DFT results

ordered Mg0.5Cd0.25Zn0.25Se0.25S0.75 (Cm) by r²SCAN -> formation energy -1.24 eV per atom
Sr2GeN2F2 (P-3m1) by TASK (remark: doubtful) -> hole mass (harmonic mean over directions) 4.563 m_e
seleninyl difluoride (P1), at 2 GPa by r2SCAN+D3(BJ) -> volume 14.6 Å³ per atom; vs experiment: SeOF2 (Pca21) at ambient pressure: volume = 16.44 Å³/atom (diffraction)
BaIr3B2 (P6/mmm) by PET-OMat-S (machine-learned potential) -> volume 14.6 Å³ per atom
SrCuF4 (I4/mcm) by HSEsol -> calculated band gap 5.13 eV
ordered Ga0.25In0.75As (P2/m), at 3 GPa by r²SCAN (remark: without LO-TO splitting) -> highest zone-center phonon 208 cm⁻¹
ScZrTaO6 (P4_2nm), +1.2% biaxial strain in the (001) plane by r²SCAN (remark: without LO-TO splitting) -> highest zone-center phonon 812 cm⁻¹
L12 Ni3Ge, +0.8% uniaxial strain along [111] by DFT-LDA -> volume 10.7 Å³ per atom